Simulation summary

DFT (LDA) predicts that NaInS2 [R-3m] (+3% biaxial strain in the (0001) plane) has a volume of 20.6 Å³/atom. Experimentally, unstrained NaInS2 (R-3m) has a volume of 20.76 Å³/atom (diffraction).
rev-vdW-DF2 gives AlBN2 [Pmmn] (external pressure of 3 GPa) a volume of 9.0 Å³/atom.